First-principles data

Q: What does GGA-PBE give for fluorite titanium(IV) oxide (Fm-3m, #225)?
A: The volume is 9.4 Å³/atom.
As measured, TiO2 (P42/mnm) has a volume of 10.39 Å³/atom (diffraction).

Q: What does DFT-LDA give for SnPtS2Se2 (C2/m)?
A: The volume is 21.8 Å³/atom.